Formula	Symmetry	Theory	Remark	Result	experiment
Sc$_{3}$Co$_{2}$Sn$_{4}$	C2/m, #12	r²SCAN	metallic, and in good metals electrons carry most of the heat	Pugh ratio (K/G) 2.01; longitudinal sound velocity 4.54 km s⁻¹; shear wave velocity 2.48 km s⁻¹; Debye velocity 2.77 km s⁻¹; characteristic Debye temperature Θ 302 K; minimal lattice thermal conductivity (k$_{min}$) 0.71 W/m-K	-
La2Ag2Ga	C2/m	r²SCAN	-	σ$_{abs}$/V for a small spherical nanoparticle in water at λ = 400–700 nm 26 μm²/μm³; σ$_{abs}$/V for a small spherical nanoparticle in water at λ = 700–1350 nm 5.7 μm²/μm³	-
RhPtCuAl	F-43m, #216	r²SCAN	-	V/N 13.3 Å3/atom	-
CdTiO3	Pmc21	r²SCAN	-	computed electronic band gap 2.83 eV	CdTiO3 (Pnma): band gap 2.8 eV (powder, diffuse reflectance)
Ta$_{4}$V$_{2}$Ge$_{3}$C$_{3}$	C2/c, #15	r²SCAN	-	closest V–C contact distance 2.08 Å; closest Ta–C contact distance 2.17 Å; closest V–Ge contact distance 2.64 Å	-
Li$_{2}$SiSeS$_{2}$	Cmc2$_{1}$, #36	r2SCAN with spin–orbit coupling	-	hole-band spin splitting 1 meV; SOC-induced conduction-band spin splitting 21 meV	-
Ca$_{2}$PtGe$_{2}$	P4/mbm, #127	r²SCAN	-	average Bader volume per Ca atom 13.8 Å^3; average Bader volume per Pt atom 29.2 Å^3; average Bader volume per Ge atom 23.7 Å^3	-
ZrCoPdIn	F-43m, #216	r²SCAN	-	average Zr Bader charge 1.56 e; average Co Bader charge -0.48 e; average Pd Bader charge -1.18 e; average In Bader charge 0.11 e	-
As$_{2}$Se$_{2}$S	P-1, #2	HSE06	-	computed minimum direct energy gap 1.18 eV; computed E$_{g}$^SOC 1.10 eV	As2Se2S (amorphous): optical gap 1.62 eV (298 K, photon energy where absorption coefficient is about 8 cm-1, optical transmission)
GaAlSeS	P3m1	HSE06	-	computed minimum direct energy gap 2.67 eV; computed E$_{g}$^SOC 2.07 eV	-
Hf$_{4}$ZnSnN$_{2}$	P-6m2, #187	r²SCAN	-	real part of the dielectric constant at a wavelength of 633 nm -2.6; imaginary part of the dielectric function at 633 nm 18	-
TlInPaCl$_{6}$	P-31c, #163	r2SCAN+rVV10	-	splitting between the top valence band and the next same-spin band 0.00 eV; absolute energy difference between the majority- and minority-spin VBMs 1.74 eV	-
triiron aluminide	I4/mmm, #139	r²SCAN	-	Fe 3d orbital occupancy per atom 6.8; mean energy of the filled iron 3d states measured from the Fermi level -2.64 eV; Al 3p orbital occupancy per atom 2.7; mean energy of the filled aluminum 3p states measured from the Fermi level -3.79 eV	-
CaVP$_{4}$O$_{12}$	C2/c, #15	r2SCAN+U	-	stiffness matrix element C$_{46}$ -15.4 GPa	-
LiCa2CoN2	P42/mnm	r²SCAN	-	formation energy -0.79 eV per atom	-
La$_{3}$Ag$_{2}$Zn$_{3}$	Cmcm, #63	r²SCAN	-	formation energy -0.33 eV per atom	-
Na$_{3}$Tl$_{3}$CoO$_{8}$	R-3m, #166	r²SCAN	-	formation energy relative to the convex hull 56 meV/atom; atomisation energy per atom 3.62 eV per atom; volumetric mass density 7.18 g/cm^3; ΔE$_{f}$ with SOC -1.140 eV per atom	-
C$_{7}$H$_{8}$ClNO$_{6}$	P-1, #2	r2SCAN+rVV10	-	average C Bader charge 0.27 e; average H Bader charge 0.33 e; average O Bader charge -1.12 e; average N Bader charge -1.17 e; average Cl Bader charge 3.34 e	-
NiV$_{2}$F$_{12}$	P-1, #2	r2SCAN+U+rVV10	-	m*$_{e}$ (∥ layers) 24 m₀; density-of-states mass of conduction electrons 18 m₀; CB effective density of states at 300 K 1.9e+21 per cm³; energy offset of the next same-spin conduction band 0.00 eV; energy separation to the opposite-spin conduction band minimum 0.03 eV; valence-band hole effective mass 14 m₀	-
Ag$_{2}$HgICl$_{3}$	Cm, #8	r2SCAN+rVV10	-	average Bader volume per Ag atom 19.4 Å^3; average Bader volume per Hg atom 22.2 Å^3; average Bader volume per I atom 37.6 Å^3; average Bader volume per Cl atom 26.9 Å^3	-
K2CuP2O7	Pnma	r2SCAN+U	-	V/N 14.9 Å3/atom	K2CuP2O7 (P-421m): volume 14.76 Å³/atom (100 K, diffraction)
Pd$_{2}$PtCu	Cmmm, #65	r²SCAN	-	d$_{NN}$(Pd–Pd) 2.70 Å; closest Pt–Cu contact distance 2.70 Å	-
GdZnSn$_{2}$	P4/nmm, #129	r²SCAN	-	stiffness matrix element C$_{11}$ 120 GPa; stiffness matrix element C$_{12}$ 46.0 GPa; stiffness matrix element C$_{13}$ 43.4 GPa; stiffness matrix element C$_{33}$ 86.1 GPa; stiffness matrix element C$_{44}$ 37.1 GPa; stiffness matrix element C$_{66}$ 57.4 GPa	-
Np$_{5}$PS$_{4}$	I4/m, #87	r²SCAN	-	V/N 22.9 Å3/atom	-
Nb$_{2}$Pd	Fmmm, #69	r²SCAN	-	Pd quadrupolar coupling magnitude 46.6 MHz; highest nuclear quadrupole resonance frequency of palladium 14.0 MHz	-
Bi13O20	I23	r²SCAN	-	saturation magnetization 0.021 T	-
Li$_{4}$TiIrO$_{6}$	C2, #5	r²SCAN	-	opposite-spin valence band edge below the VBM 0.18 eV; width of the fully spin-polarized energy window above the CBM 1.92 eV	-
C$_{10}$H$_{11}$NO$_{8}$Zn	P2$_{1}$, #4	r2SCAN+rVV10	-	B$_{0}$ 32 GPa	-
MgNbRhZn	F-43m, #216	r²SCAN	-	intraband plasma frequency 0.94 eV; square root of the mean-square Fermi velocity 2.16 ×10⁵ m/s; bulk resistivity × electron mean free path 147 ×10⁻¹⁶ Ω m²	-
Ba$_{2}$AuAt	R-3m, #166	HSE06	-	computed electronic band gap 0.00 eV	-
YCoAl$_{3}$	Pnma, #62	r²SCAN	-	σ$_{abs}$/V for a small spherical nanoparticle in water at λ = 400–700 nm 14 μm²/μm³; σ$_{abs}$/V for a small spherical nanoparticle in water at λ = 700–1350 nm 7.6 μm²/μm³	-
W$_{3}$Mo	Cmcm, #63	r²SCAN	-	Fermi-level DOS including spin-orbit effects 0.39 per eV per atom	-